Computed values

ZrFeSi (Pnma, orthorhombic); DFT-r2SCAN; V/N 15.4 Å³/atom
Li₃Tc₃Ir₄Pd₂ (P-6m2, hexagonal); DFT-r2SCAN; modulus of elasticity in shear 81 GPa
WIrBeB₃ (Pmn2₁, orthorhombic), non-spin-polarized; DFT-r2SCAN; V/N 9.6 Å³/atom
Na₃Rh₈B₈ (C222, orthorhombic), non-spin-polarized; DFT-r2SCAN; E_f -0.24 eV atom⁻¹
Re₂SbO₆ (C2/c, monoclinic); DFT-r2SCAN; V/N 12.1 Å³/atom
beta-NaVO₃ (Pnma, orthorhombic); r2SCAN+rVV10; modulus of elasticity in shear 24 GPa; Young's modulus 60 GPa
AgCuS (Pnma, orthorhombic); DFT-PBE; E_f -0.11 eV atom⁻¹
Na₃Mn₂O₅ (P-1, triclinic), gap: HSE06, wavelength: 589, thickness: 500; r2SCAN+U with independent particles and HSE06's gap; ε∞ (IPA) 4.63
KMn(CO₃)₂ (P-1, triclinic); r2SCAN+U fit to orders; spin-wave bandwidth (total-energy mapping method) 13 meV; Curie–Weiss temperature ΘCW from exchange parameters fitted to magnetic orderings -1 K; spin-wave speed c from a spin model fitted to the energies of magnetic orderings 3.6 km/s; molecular-field Néel point (fit to ordered spin states) 66 K
NaRuP (P4/nmm, tetragonal), non-spin-polarized; DFT-r2SCAN; E_f -0.69 eV atom⁻¹
KTaS₃ (Cc, monoclinic); r2SCANh; calculated energy band gap 1.98 eV
Ca2CoRuO6 (R-3), element: Co; PBEsol+U+V (U and V by linear response); fundamental gap from Hubbard-corrected PBEsol (PBEsol+U+V) 1.76 eV
SbH₂SCl₃ (P2₁/m, monoclinic); r2SCAN+D4; V/N 23.9 Å³/atom
Al3O3N (Ima2); DFT-r2SCAN; E_f -2.76 eV atom⁻¹
Rb₃Na₂Gd₅O₁₀ (P-1, triclinic); DFT-HSE06; calculated energy band gap 4.92 eV
CsBa2InPa2O9 (Amm2); DFT-r2SCAN; E_f -3.18 eV atom⁻¹
ScBS3 (P21); r2SCANh; calculated energy band gap 2.70 eV
Ta2V3B10 (P6/mmm); DFT-PBE; net magnetic moment μ 0.00 μB/atom
BaRuO₃ (P6₃/mmc, hexagonal); DFT-r2SCAN; largest atomic magnetic moment 0.65 μB; magnetisation μ0M 0.00 T; min(E_non-FM) − EFM -19 meV per magnetic atom; vs measured: BaRuO3 (3C cubic perovskite, Pm-3m): saturation moment per atom 0.16 μB
AcPtSb (F-43m, cubic); r2SCAN+rVV10; net magnetic moment μ 0.00 μB/atom
LiBaPdAl (P4/nmm, tetragonal); DFT-PBE; ρ 4.03 g/cc; E_hull (compound itself excluded from the hull) 84 meV per atom; cohesive energy Ec 3.07 eV atom⁻¹; D(EF) 0.49 per eV per atom
WMo₃O₈ (P1, triclinic); DFT-r2SCAN; largest atomic magnetic moment 0.38 μB; magnetisation μ0M 0.01 T; magnitude of the spin polarization at the Fermi level 33 %; min(E_non-FM) − EFM -6 meV per magnetic atom
Sr₂Ru₂O₇ (Fd-3m, cubic); DFT-r2SCAN; net magnetic moment μ 0.00 μB/atom
ThPaPt2P2 (P-6m2); DFT-r2SCAN; ρ 12.88 g/cc; cohesive energy Ec 6.43 eV atom⁻¹; D(EF) 0.744 per eV per atom
MgAu₃ (I4/mmm, tetragonal); DFT-r2SCAN; ρ 14.79 g/cc; cohesive energy Ec 3.40 eV atom⁻¹; D(EF) 0.24 per eV per atom
Rb₂Sc₂SnSe₅ (P2₁/m, monoclinic), compare: mixture; DFT-PBE; volume per atom (PBE) 32.50 Å³/atom; energy of formation calculated with the PBE functional -1.354 eV atom⁻¹
NbMnCo₂As₂ (I-42d, tetragonal); DFT-PBE; E_f -0.34 eV atom⁻¹
cryolite-type Na₃FeF₆; DFT-r2SCAN (remark: the magnetic order is undecided); largest atomic magnetic moment 4.03 μB; magnetisation μ0M 0.00 T; min(E_non-FM) − EFM 0.0 meV per magnetic atom
Lu₂Co₉Pt₇ (P4/mmm, tetragonal); DFT-PBEsol; E_f -0.40 eV atom⁻¹
YCu5S4 (C2/c), no spin; DFT-PBE; ρ 5.17 g/cc; cohesive energy Ec 4.03 eV atom⁻¹
Nd₄Te₃S₄ (C2/m, monoclinic); DFT-PBE (remark: 4f levels left out); calculated energy band gap 1.22 eV
α-LiAlH₄; evGW0; calculated energy band gap 7.94 eV